At the PBEsol + SOC level, LaAuSb2 in P4/nmm shows a λe-ph of 0.48, a partial λ of the lowest three phonon branches relative to λ_tot of 19 %, a SC transition temperature (Tc) of 0.55 K, a Tc (anisotropic) of 0.78 K, a Tc (McMillan) of 0.66 K and a Tc^AD of 0.67 K. Experiment gives it a superconducting temperature of 0.64 K (in the charge-density-wave state, by resistivity, specific heat and susceptibility).

According to r²SCAN, PdAs2 in C2/c, No. 15 (at 300 K) has a 100 × F_cubic/F_harmonic at classical thermal displacements of 15, a percentage contribution of four-phonon processes to the scattering of heat-carrying phonons of 11 and a percentage contribution of tunneling to thermal conductivity of 0.00.

According to r²SCAN + SOC, ErPdP in Pnma, No. 62 (remark: The undoped crystal's own electrons and holes change the coefficient by 10 μV/K or more up to 10¹⁹ per cm³ at 300 K, up to 10²⁰ at 600 K and up to 10²⁰ at 900 K, and the second set's often at heavier doping and lower temperature too. Those values, of which some even have their sign reversed, hang on the overlap, and on giving electrons and holes the same relaxation time. r2SCAN can close a real gap. In the DFT code and without spin-orbit coupling, HSE06 gives these bands no gap) has an intrinsic carrier concentration at room temperature of 1.2e+19 cm^-3, an intrinsic carrier concentration at 600 K of 4.6e+19 cm^-3 and an intrinsic carrier concentration at 900 K of 9.5e+19 cm^-3.

At the PBEsol+U level, BaFeF4 in Cmc21, No. 36 shows a clamped-ion dielectric permittivity ε(∞) of 2.61, an ionic dielectric constant of 9.06, a refr. index of 1.62, an optical birefringence of 0.048, a below-gap reflectance of 0.055 and an electronic dipole polarizability of 7.53 Å³ per formula unit.